Computed values

## Li₂PdAl (#216)
GW (G0W0 from PBEsol) results
DOS near EF (about ±0.2 eV): 0.366 states/eV per atom
mean Fermi velocity ⟨vF⟩: 8.472 10⁵ m/s

## strontium cobalt tungstate (#225)
vdW-DF-cx results
DOS near EF (about ±0.2 eV): 0.441 states/eV per atom
spin polarization around the Fermi energy: -98.06 %
largest local spin magnetic moment μ_spin: 2.594 Bohr magnetons
experimental value: Sr2CoWO6 (P21/c): ordered moment = 2.35 μB (powder, for Co, 4 K, neutron diffraction)

## CoRuCuAl2 (P4mm), +3.6% shear strain between [001] and [100]
SCAN+rVV10 results
DOS near EF (about ±0.2 eV): 0.654 states/eV per atom

## CaSc₂FeSe₆ (#148)
AM05+U+SOC results
DOS near EF (about ±0.2 eV): 0.481 states/eV per atom
largest local spin magnetic moment μ_spin: 3.916 Bohr magnetons
largest single-atom μ_orb (magnitude): 0.079 Bohr magnetons

## Hf2CAs (P63/mmc), +2% biaxial strain in the (0001) plane
PBEsol+SOC results
DOS near EF (about ±0.2 eV): 0.492 states/eV per atom
strain energy: 9.579 meV atom⁻¹
mean in-plane stress (negative in compression): 5.126 GPa

## Ti₂ZnN (#194), +1% equibiaxial strain in (0001)
DFT (PBEsol) results
DOS near EF (about ±0.2 eV): 0.493 states/eV per atom
strain energy: 2.366 meV atom⁻¹
mean in-plane stress (negative in compression): 3.345 GPa

## Mg₃La₃Pt₂Pd (#189)
MS1 results
DOS near EF (about ±0.2 eV): 0.709 states/eV per atom

## La₂Bi₂In₂O (#139)
DFT (r2SCAN) results
DOS near EF (about ±0.2 eV): 0.527 states/eV per atom
arithmetic mean of the Voigt and Reuss shear moduli: 13.73 GPa
E_VRH: 37.16 GPa
C11: 53.10 GPa
C12: 31.73 GPa
C13: 29.12 GPa

## IrSn₂ (#225), -0.75% equibiaxial strain in (110)
DFT (r2SCAN) results
DOS near EF (about ±0.2 eV): 0.398 states/eV per atom
mean Fermi velocity ⟨vF⟩: 8.054 10⁵ m/s
strain energy: 0.881 meV atom⁻¹
mean in-plane stress (negative in compression): -1.032 GPa

## hexagonal zirconium monoxide, +1% equibiaxial strain in (0001)
TPSS results
DOS near EF (about ±0.2 eV): 0.056 states/eV per atom

## Y₄SeTe₅ (#12), +1.2% equibiaxial strain in (010)
DFT (PBEsol) results
DOS near EF (about ±0.2 eV): 0.170 states/eV per atom
strain energy: 1.858 meV atom⁻¹
mean in-plane stress (negative in compression): 0.783 GPa

## Ge₂S₃Te, 2D sheet, -0.8% in-plane biaxial strain
DFT (PBEsol) results
DOS near EF (about ±0.2 eV): 0.271 states/eV per atom
average in-plane stress σ2D (+ tensile, − compressive): -0.883 N/m

## Hf₃Zr₃FeSb₂ (#189)
DFT (LDA) results
DOS near EF (about ±0.2 eV): 1.038 states/eV per atom

## MgPt₄Zn₃ (#139)
SCAN results
DOS near EF (about ±0.2 eV): 0.213 states/eV per atom

## In₄MnPd₅ (#123), with the lattice vectors of Mg₄MnPd₅
hybrid DFT (HSE06) results
remark: doubtful
DOS near EF (about ±0.2 eV): 0.303 states/eV per atom

## Dy2O3 (P-3m1), on the lattice of Pm2O3
DFT (PBEsol) results
DOS near EF (about ±0.2 eV): 2.576 states/eV per atom
spin polarization around the Fermi energy: -100 %
largest local spin magnetic moment μ_spin: 4.819 Bohr magnetons